Relaxed structures from a DFT study of interstitial P in CeO2 (Fm-3m)

They can include metastable forms and reference structures, such as a clean host or a free molecule. Learned potentials proposed many of the starting structures, and made any amorphous part.

A periodic cell (Ce20O40P, charge -1), relaxed in HSE06:
61
Lattice="-2.7188 5.4377 8.1565 8.1565 5.4377 2.7188 -8.1565 5.4377 -2.7188" pbc="T T T"
O -6.813 6.787 -1.423
Ce -0.023 0.023 0.001
Ce -2.72 2.711 0.002
Ce -5.433 5.415 -0.031
Ce -0.014 5.416 0.002
Ce -2.696 8.155 -0.023
O -6.675 6.701 1.209
O -4.09 4.036 1.328
O 1.346 4.034 1.288
O -1.36 4.061 1.318
O -4.009 6.755 1.317
O -1.342 6.814 1.332
O 4.06 4.068 1.363
O 1.339 6.76 1.436
O 4.061 6.801 1.434
O -3.993 9.472 1.369
O -1.335 9.54 1.359
O 1.363 9.475 1.428
Ce -5.283 8.066 2.635
Ce 0.043 2.735 2.698
Ce -2.712 5.424 2.685
Ce 2.738 5.421 2.733
Ce -0.018 8.194 2.732
Ce -2.708 10.901 2.733
P -7.895 8.405 2.973
O 1.467 4.176 3.908
O -6.939 9.347 3.932
O -1.463 4.195 3.954
O -1.369 6.891 4.04
O -4.024 6.801 4.051
O 4.083 6.769 4.122
O 6.785 6.82 4.107
O 1.338 6.869 4.105
O -4.13 9.541 4.087
O 1.329 9.518 4.129
O -1.391 9.574 4.07
O -4.038 12.249 4.097
O -1.314 12.281 4.108
O -9.691 9.638 4.178
Ce -0.081 5.587 5.355
Ce 2.715 8.144 5.448
Ce -2.74 8.199 5.434
Ce -5.417 10.91 5.46
Ce 0.024 10.86 5.461
Ce -2.712 13.629 5.453
O -1.371 6.877 6.737
O -6.774 9.518 6.738
O -1.344 9.521 6.749
O 1.384 6.7 6.809
O -4.093 6.811 6.802
O 1.346 9.398 6.802
O -4.079 9.519 6.785
O 4.048 9.502 6.794
O -6.809 12.237 6.784
O -4.14 12.236 6.762
O 1.441 12.016 6.9
O -1.507 12.149 6.908
Ce -0.009 8.147 8.145
Ce 2.719 10.835 8.161
Ce -0.091 13.497 8.301
O 4.026 9.492 9.506

A periodic cell (Ce20O40P, charge -1), relaxed in HSE06 with forces of up to 0.11 eV/Å left:
61
Lattice="-2.7188 5.4377 8.1565 8.1565 5.4377 2.7188 -8.1565 5.4377 -2.7188" pbc="T T T"
O -6.837 6.776 -1.43
O -4.093 6.823 -1.356
Ce -2.752 2.707 -0.036
Ce -5.444 5.402 -0.019
Ce -2.701 8.143 -0.02
O -6.745 6.658 1.213
O -4.084 4.01 1.337
O -1.351 4.016 1.276
O -3.962 6.686 1.308
O -1.322 6.779 1.32
O -4.051 9.502 1.324
O 1.35 4.029 1.431
O 4.043 4.079 1.358
O 1.321 6.703 1.419
O -1.379 9.499 1.371
O 1.311 9.517 1.446
O 4.067 6.75 1.49
Ce -0.053 2.613 2.545
Ce -2.681 5.371 2.68
Ce 2.746 5.442 2.745
Ce -5.159 7.962 2.727
Ce -0.01 8.188 2.724
P -7.631 8.681 2.707
Ce -2.733 10.869 2.739
O -1.465 4.129 3.932
O -6.862 9.442 3.922
O 6.76 6.762 4.038
O -1.39 6.953 4.012
O -1.363 12.263 3.999
O -3.958 6.697 4.13
O 1.394 6.814 4.063
O 4.077 6.756 4.134
O -4.051 9.523 4.113
O 1.36 9.481 4.128
O -9.712 9.637 4.128
O -1.349 9.599 4.109
O -4.064 12.213 4.112
O 1.258 3.966 4.169
Ce -0.162 5.728 5.437
Ce 0.037 10.902 5.438
Ce -2.686 13.622 5.416
Ce 2.717 8.145 5.452
Ce -2.739 8.241 5.471
Ce -5.417 10.935 5.471
O -4.125 6.824 6.795
O -1.445 6.959 6.809
O 1.338 9.448 6.802
O 4.047 9.46 6.79
O -6.747 9.556 6.766
O -4.071 9.55 6.781
O -1.347 9.585 6.838
O -4.12 12.239 6.782
O -1.451 12.22 6.755
O 1.372 6.803 6.858
O 1.44 12.047 6.883
Ce 0.003 8.198 8.185
Ce 2.715 10.835 8.158
Ce -2.717 10.887 8.151
Ce -0.076 13.521 8.271
O 4.003 9.494 9.512
Ce 5.389 10.86 10.846

A periodic cell (Ce20O40P, charge +1), relaxed in DD-RSH-CAM:
61
Lattice="-2.7188 5.4377 8.1565 8.1565 5.4377 2.7188 -8.1565 5.4377 -2.7188" pbc="T T T"
O -6.843 6.769 -1.428
Ce -2.748 2.709 -0.032
Ce -5.446 5.404 -0.02
Ce 0.002 5.442 0.005
Ce -2.687 8.143 -0.022
O -6.759 6.662 1.239
O -4.085 4.028 1.313
O -1.348 4.008 1.305
O -3.951 6.688 1.284
O -1.302 6.769 1.342
O -4.04 9.513 1.31
O 1.365 4.048 1.446
O 1.372 6.766 1.384
O 4.015 6.783 1.438
O -1.345 9.499 1.362
O 1.368 9.467 1.398
Ce -0.062 2.596 2.54
Ce -2.681 5.362 2.681
Ce 2.779 5.444 2.738
Ce -5.134 7.955 2.717
Ce -0.015 8.196 2.728
P -7.653 8.73 2.709
Ce -2.736 10.876 2.745
O -6.907 9.42 3.93
O -1.452 4.147 3.992
O -1.384 12.258 4.031
O -3.957 6.684 4.13
O 1.352 6.775 4.07
O 4.064 6.768 4.104
O 6.759 6.767 4.057
O -1.372 6.93 4.056
O -4.064 9.538 4.128
O 1.351 9.472 4.103
O -9.631 9.605 4.146
O -1.359 9.58 4.103
O -4.09 12.222 4.098
O 1.255 3.972 4.204
Ce -0.179 5.775 5.439
Ce 2.711 8.149 5.436
Ce 0.03 10.895 5.44
Ce -2.703 13.623 5.413
Ce -2.759 8.248 5.475
Ce -5.402 10.947 5.478
O -6.798 9.486 6.693
O -4.138 6.807 6.806
O 1.331 6.791 6.824
O -1.433 6.926 6.79
O -4.092 9.546 6.803
O 1.336 9.472 6.787
O 4.041 9.461 6.776
O -1.365 9.579 6.836
O -6.805 12.242 6.786
O -4.095 12.229 6.778
O -1.397 12.267 6.836
O 1.38 12.111 6.912
Ce 2.72 10.837 8.138
Ce 0.013 8.205 8.187
Ce -0.089 13.496 8.304
O 1.349 9.521 9.501
O 4.048 9.487 9.5
Ce 5.39 10.842 10.843

A periodic cell (Ce20O40P, net moment 1 μB), relaxed in DD-RSH-CAM with forces of up to 0.12 eV/Å left:
61
Lattice="-2.7188 5.4377 8.1565 8.1565 5.4377 2.7188 -8.1565 5.4377 -2.7188" pbc="T T T"
O -6.869 6.762 -1.414
O -4.161 6.857 -1.304
Ce -2.757 2.698 -0.032
Ce -5.451 5.408 -0.014
Ce -2.688 8.134 -0.037
O -4.073 4.035 1.342
O -1.356 4.003 1.319
O -6.734 6.68 1.26
O -3.951 6.695 1.323
O -4.067 9.497 1.297
O 1.356 4.053 1.449
O -1.309 6.752 1.359
O 1.359 6.774 1.367
O 4.005 6.758 1.422
O -1.366 9.491 1.361
O 1.332 9.478 1.397
Ce -0.069 2.597 2.538
Ce -2.676 5.354 2.693
Ce 2.772 5.445 2.733
Ce -5.119 7.954 2.712
Ce -0.026 8.193 2.731
P -7.624 8.7 2.705
Ce -2.728 10.872 2.741
O -6.904 9.417 3.915
O -1.446 4.122 3.995
O 1.367 6.785 4.037
O -1.393 6.938 4.048
O -1.352 12.243 4.023
O -4.024 12.265 4.031
O -3.975 6.69 4.118
O 4.066 6.762 4.074
O 6.753 6.764 4.053
O -3.987 9.463 4.053
O 1.365 9.477 4.097
O -1.321 9.584 4.107
O 1.261 3.968 4.208
O -9.625 9.573 4.157
Ce -0.171 5.766 5.44
Ce 2.722 8.161 5.436
Ce -5.438 10.913 5.439
Ce 0.037 10.89 5.445
Ce -2.712 13.606 5.416
Ce -2.75 8.243 5.481
O -4.155 6.795 6.798
O -1.467 6.917 6.816
O 1.29 6.901 6.789
O -6.865 9.425 6.772
O -4.057 9.494 6.838
O 1.344 9.527 6.785
O 4.043 9.476 6.793
O -1.351 9.575 6.834
O -1.369 12.24 6.823
O -4.036 12.287 6.829
O 1.401 12.16 6.895
Ce 2.713 10.845 8.139
Ce -2.732 10.883 8.148
Ce 0.006 8.209 8.191
Ce -0.099 13.501 8.309
O 1.352 9.531 9.492
O 4.046 9.506 9.501
Ce 5.384 10.842 10.838

A periodic cell (Ce20O40P, charge -1), relaxed in DD-RSH-CAM:
61
Lattice="-2.7188 5.4377 8.1565 8.1565 5.4377 2.7188 -8.1565 5.4377 -2.7188" pbc="T T T"
O -6.846 6.779 -1.431
O -4.107 6.826 -1.347
Ce -2.75 2.709 -0.032
Ce -5.452 5.404 -0.014
Ce -2.703 8.145 -0.021
O -6.766 6.648 1.208
O -4.083 4.021 1.337
O -1.348 4.02 1.283
O -3.959 6.68 1.296
O -1.327 6.781 1.311
O -4.045 9.518 1.313
O 1.356 4.032 1.431
O 4.045 4.08 1.35
O 1.31 6.7 1.416
O -1.369 9.503 1.368
O 4.06 6.743 1.494
O 1.318 9.534 1.452
Ce -0.055 2.606 2.537
Ce -2.679 5.372 2.681
Ce 2.76 5.465 2.737
Ce -5.141 7.957 2.733
Ce -0.008 8.188 2.719
P -7.623 8.689 2.71
Ce -2.73 10.877 2.744
O -1.483 4.104 3.934
O -6.861 9.443 3.902
O 6.758 6.777 4.049
O -1.395 6.96 3.99
O -1.361 12.256 4.003
O 1.412 6.817 4.054
O 4.084 6.769 4.136
O -4.044 9.546 4.126
O 1.359 9.473 4.132
O -9.723 9.629 4.132
O -1.347 9.589 4.108
O -4.053 12.225 4.107
O 1.239 3.948 4.167
O -3.946 6.684 4.15
Ce -0.164 5.747 5.44
Ce 0.035 10.892 5.437
Ce -2.681 13.621 5.405
Ce 2.717 8.15 5.452
Ce -2.737 8.241 5.477
Ce -5.407 10.95 5.484
O -1.461 12.208 6.746
O -4.135 6.808 6.804
O -1.461 6.968 6.823
O 1.332 9.441 6.798
O -4.063 9.534 6.792
O 4.033 9.471 6.791
O -6.733 9.559 6.761
O -1.344 9.581 6.836
O -4.128 12.224 6.777
O 1.392 6.806 6.874
O 1.429 12.028 6.881
Ce 0.006 8.201 8.185
Ce 2.716 10.825 8.154
Ce -2.711 10.884 8.152
Ce -0.08 13.527 8.261
O 4.007 9.475 9.514
Ce 5.384 10.858 10.847

A periodic cell (Ce20O40P, charge +4, atomic moments summing to 0.9 μB), relaxed in r2SCAN with forces of up to 0.20 eV/Å left:
61
Lattice="-2.7188 5.4377 8.1565 8.1565 5.4377 2.7188 -8.1565 5.4377 -2.7188" pbc="T T T"
O -6.431 4.682 -1.686
O -6.887 7.03 -1.332
O -4.013 3.989 -1.202
Ce -2.719 2.723 0.001
Ce -0.082 5.494 0.029
Ce -2.75 8.163 0.088
Ce -5.328 5.28 0.457
O 1.376 4.315 1.31
O -4.051 6.774 1.343
O 4.067 4.035 1.358
O -1.359 4.078 1.369
O -6.778 6.739 1.375
O 1.34 7.103 1.388
O -1.31 9.44 1.365
O -4.069 9.528 1.366
O -4.02 4.015 1.535
O -1.373 6.764 1.508
Ce 7.743 5.329 2.613
Ce 2.729 5.504 2.744
Ce -5.459 8.176 2.697
Ce -2.744 10.899 2.72
Ce -0.086 2.803 2.764
Ce -2.685 5.418 2.834
Ce -0.081 8.063 2.855
O 6.721 6.749 4.039
O -4.098 6.833 4.027
O -9.64 9.399 4.035
O 1.337 9.425 4.032
O 1.361 4.037 4.077
O -1.349 4.114 4.096
O 1.322 6.714 4.09
O 4.043 6.793 4.085
O -4.121 9.513 4.064
O -1.419 9.548 4.057
O -6.835 9.568 4.129
O -4.038 12.188 4.124
O -1.362 12.286 4.06
O -1.372 6.812 4.323
Ce 0.066 5.36 5.416
Ce -2.807 8.251 5.368
Ce -5.392 10.827 5.416
Ce -0.07 10.961 5.359
Ce 2.74 8.063 5.513
Ce -2.751 13.584 5.46
P -8.717 11.52 6.043
O -7.308 11.909 6.489
O -4.014 6.823 6.722
O -1.385 9.466 6.724
O 1.378 9.688 6.705
O 1.468 6.903 6.769
O -4.061 9.544 6.768
O -1.417 12.158 6.81
O 1.324 12.318 6.757
O 4.084 9.524 6.869
O -4.272 12.228 6.872
O -0.946 6.425 7.323
Ce 0.068 8.652 8.051
Ce 2.729 10.955 8.071
Ce 0.025 13.538 8.113
O 3.933 9.496 9.496
O 1.373 12.178 9.469
